Simulation summary

r2SCANh predicts that IrAsTe in Pca2_1 (uniaxially strained by -1.5% along [010]) has a median optical transition energy of 4.439 eV.
r2SCAN+D3(BJ) predicts that ZrP2O6F2 in P-3m1 has a unit-cell edge length a of 5.460 Å, a density ρ of 3.241 g/cm^3 and an average nearest-neighbor distance of 1.564 Å.
DFT (r2SCAN) gives Sr2Au2TiSe5 in C2/m an E_form of -1.23 eV/atom.
r2SCAN+D3(BJ) predicts that C20H16Br2 in P-1 ((001) in-plane biaxial strain of +1.6%) has a volume of 10.5 Å3/atom. In experiments on unstrained C20H16Br2 (P-1), the volume is 10.60 Å³/atom (133 K, diffraction).
DFT-PBEsol gives URhGa5 in P4/mmm an E_form of -0.44 eV/atom.
hybrid DFT (HSE06) predicts that Co3PtNi4 in Cm (remark: doubtful: it includes the strain energy of another functional's geometry) has an E_form of -0.14 eV/atom.
HSE06+D3 predicts that C8H4As2 in P2_1/c (under an applied pressure of 4 GPa) has a calculated band gap Eg of 1.36 eV.
DFT-PBEsol predicts that NbVB6 in Cm (same cell size and shape as MnVB6) has a DOS within ~0.2 eV of EF of 0.152 states/eV per atom.